r2SCAN run on LaO6Y3 (space group P3m1, No. 156), Ca_Y (site 1 of 3), 1 in 12 finished: lattice constant a = 3.745 Å, lattice constant c = 11.79 Å, mean distance from the doped site to its 4 nearest neighbours = 2.314 Å, change in volume per atom = 0.448 %
PBE run on PdSi2Ti (space group Pmc2_1, No. 26) finished: lattice constant a = 3.735 Å, lattice constant b = 4.803 Å, lattice constant c = 6.686 Å, density = 5.828 g/cm³, mean distance to the nearest neighbour = 2.465 Å, shortest distance between two atoms = 2.459 Å
PBEsol run on ZrNbO4 (space group P-4m2) finished: lattice constant a = 3.559 Å, lattice constant c = 5.059 Å, density = 6.431 g/cm³, mean distance to the nearest neighbour = 2.058 Å, mean distance from Zr to its 4 nearest neighbours = 2.074 Å
PBEsol run on rock-salt TiN (space group Fm-3m), S substituting for N, 1 in 16 finished: lattice constant a = 4.258 Å, mean distance from the doped site to its 6 nearest neighbours = 2.313 Å, change in volume per atom = 3.746 %
PBE+D3(BJ) run on Sb4SeTe5 (space group P1) finished: lattice constant a = 4.231 Å, lattice constant b = 7.327 Å, lattice constant c = 10.17 Å
PBEsol run on Mg3O4Zn (space group Pm, No. 6) finished: lattice constant a = 5.106 Å, lattice constant b = 3.282 Å, lattice constant c = 5.659 Å, density = 3.542 g/cm³, mean distance to the nearest neighbour = 1.970 Å, mean distance from Zn to its 4 nearest neighbours = 1.986 Å
PBE run on ferroelectric orthorhombic zirconium dioxide finished: lattice constant a = 5.324 Å, lattice constant b = 5.102 Å, lattice constant c = 5.130 Å, density = 5.873 g/cm³, mean distance to the nearest neighbour = 2.077 Å, shortest distance between two atoms = 2.047 Å [expt.: a = 5.26, b = 5.068, c = 5.077 Å (diffraction, on the paper's own axes); ZrO2 (baddeleyite, P21/c): density 5.7 g/cm³ (specific gravity)]
PBE run on GaAlNAs (space group R3m), Si substituting for Ga, 1 in 7 finished: lattice constant a = 3.568 Å, lattice constant c = 18.05 Å, mean distance from the doped site to its nearest neighbour = 1.794 Å, change in volume per atom = -0.150 %
PBEsol run on Hf2SiSn (space group P21/m) finished: lattice constant a = 5.347 Å, lattice constant b = 3.908 Å, lattice constant c = 7.382 Å, density = 10.85 g/cm³, mean distance to the nearest neighbour = 2.668 Å, β of the conventional cell = 90.15 °
r2SCAN run on Bi2Pt2ScY (space group P-4m2, No. 115), Se_Bi (site 2 of 2), 1 in 8 finished: lattice constant a = 4.659 Å, lattice constant c = 6.554 Å, mean distance from the doped site to its 4 nearest neighbours = 2.800 Å, change in volume per atom = -0.976 %
PBEsol run on stannic oxide (SnO2) (space group P3_221, No. 154) finished: lattice constant a = 5.228 Å, lattice constant c = 6.254 Å, density = 5.072 g/cm³, mean distance to the nearest neighbour = 1.956 Å, shortest distance between two atoms = 1.956 Å [expt.: SnO2 (cassiterite, P42/mnm): density 7 g/cm³ (synthetic)]
PBEsol run on Ca2N, (11-20) film, about 9 Å thick finished: lattice constant a = 6.170 Å, lattice constant b = 6.669 Å, mean distance to the nearest neighbour = 2.261 Å, height between the outermost atoms = 7.040 Å
LDA run on GaInN2 (space group P3m1, No. 156), Zn_In, 1 in 9 finished: lattice constant a = 3.293 Å, lattice constant c = 5.442 Å, mean distance from the doped site to its 4 nearest neighbours = 1.988 Å, change in volume per atom = -1.698 %
PBE run on O6Si2Ti (space group C2, No. 5), F_O (site 3 of 3), 1 in 24 finished: lattice constant a = 9.589 Å, lattice constant b = 5.082 Å, lattice constant c = 5.899 Å, mean distance from the doped site to its 2 nearest neighbours = 1.998 Å, change in volume per atom = 4.170 %
PBE run on BaCu2Ga (space group R-3m, No. 166), Ge_Ga, 25% Ge finished: lattice constant a = 4.325 Å, lattice constant c = 17.02 Å, mean distance from the doped site to its 6 nearest neighbours = 2.519 Å, change in volume per atom = -0.659 %
PBE run on InGa5N6 (space group R3) finished: lattice constant a = 5.682 Å, lattice constant c = 15.99 Å
PBE run on copper(I) oxide (Cu2O) (space group Pn-3m, No. 224), N_O, 12.5% N finished: lattice constant a = 4.300 Å, mean distance from the doped site to its 4 nearest neighbours = 1.818 Å, change in volume per atom = -0.621 %
PBE run on tantalum phosphide (TaP) (space group P-6m2, No. 187), Pb_Ta, 1 in 18 finished: lattice constant a = 3.349 Å, lattice constant c = 3.356 Å, mean distance from the doped site to its 6 nearest neighbours = 2.715 Å, change in volume per atom = 2.365 %
r²SCAN+D3(BJ) run on cadmium(II) chloride (CdCl2) (space group P-4m2, No. 115), Cu_Cd, 1 in 8 finished: lattice constant a = 4.085 Å, lattice constant c = 4.907 Å, mean distance from the doped site to its 4 nearest neighbours = 2.247 Å, change in volume per atom = -2.497 %
PBEsol run on zirconium germanate (ZrGeO4), (001) film, about 10 Å thick finished: lattice constant a = 4.872 Å, lattice constant b = 4.872 Å, mean distance to the nearest neighbour = 1.836 Å, height between the outermost atoms = 9.681 Å
PBEsol run on As2Ga4PSb (space group R3m, No. 160), Si_As (site 2 of 2), 12.5% Si finished: lattice constant a = 4.019 Å, lattice constant c = 39.94 Å, mean distance from the doped site to its 4 nearest neighbours = 2.369 Å, change in volume per atom = -0.639 %
rev-vdW-DF2 run on nickel(II) oxide (NiO) (space group I4/mmm, No. 139) (remark: not the ground state) finished: lattice constant a = 2.941 Å, lattice constant c = 4.156 Å
r²SCAN+D3(BJ) run on Hf2Se3Te3Zr (space group P3m1, No. 156), Cl_Te (site 1 of 3), 16.7% Cl finished: lattice constant a = 3.812 Å, lattice constant c = 19.35 Å, mean distance from the doped site to its 3 nearest neighbours = 2.690 Å, change in volume per atom = -2.706 %
PBEsol run on InPd2Sb (space group Pmn2_1, No. 31) finished: lattice constant a = 3.938 Å, lattice constant b = 6.098 Å, lattice constant c = 6.328 Å, density = 9.823 g/cm³, mean distance to the nearest neighbour = 2.665 Å, shortest distance between two atoms = 2.635 Å
PBE run on MgO2Sn (space group P2_1/m, No. 11) finished: lattice constant a = 5.107 Å, lattice constant b = 3.616 Å, lattice constant c = 7.608 Å, density = 4.276 g/cm³, mean distance to the nearest neighbour = 2.054 Å, β of the conventional cell = 104.6 °
PBE run on NbSi4TaTi2 (space group Pmmm, No. 47) finished: lattice constant a = 3.577 Å, lattice constant b = 4.551 Å, lattice constant c = 7.538 Å
r2SCAN run on Pb2SSe (space group R-3m, No. 166) finished: lattice constant a = 4.297 Å, lattice constant c = 21.04 Å
rVV10 run on ferrous iodide (FeI2) (space group P-3m1, No. 164) finished: lattice constant a = 4.046 Å, lattice constant c = 6.708 Å, density = 5.408 g/cm³, mean distance to the nearest neighbour = 2.851 Å, mean spacing of the layers = 6.708 Å [expt.: a = 4.04, c = 6.75 Å (CdI2 type), density 5.315 g/cm³]
PBE+D3(BJ) run on C2GeSi (space group P3m1, No. 156), As_C (next to 3 Si), 1 in 18 finished: lattice constant a = 3.203 Å, mean distance from the doped site to its 3 nearest neighbours = 2.281 Å
PBEsol run on LaOS (space group Cmce, No. 64), N_S, 8.33% N finished: lattice constant a = 13.16 Å, lattice constant b = 5.835 Å, lattice constant c = 5.830 Å, mean distance from the doped site to its nearest neighbour = 1.682 Å, change in volume per atom = -1.308 %
r2SCAN run on Cs2Se3Sn (space group C2/m, No. 12), Sr_Cs (7-fold site), 8.33% Sr finished: lattice constant a = 14.77 Å, lattice constant b = 7.525 Å, lattice constant c = 10.68 Å, mean distance from the doped site to its 7 nearest neighbours = 3.424 Å, change in volume per atom = -2.176 %
rVV10 run on hexagonal GST-225 (space group P-3m1, No. 164) finished: lattice constant a = 4.347 Å, lattice constant c = 17.36 Å [expt.: a = 4.225, c = 17.239 Å (hexagonal)]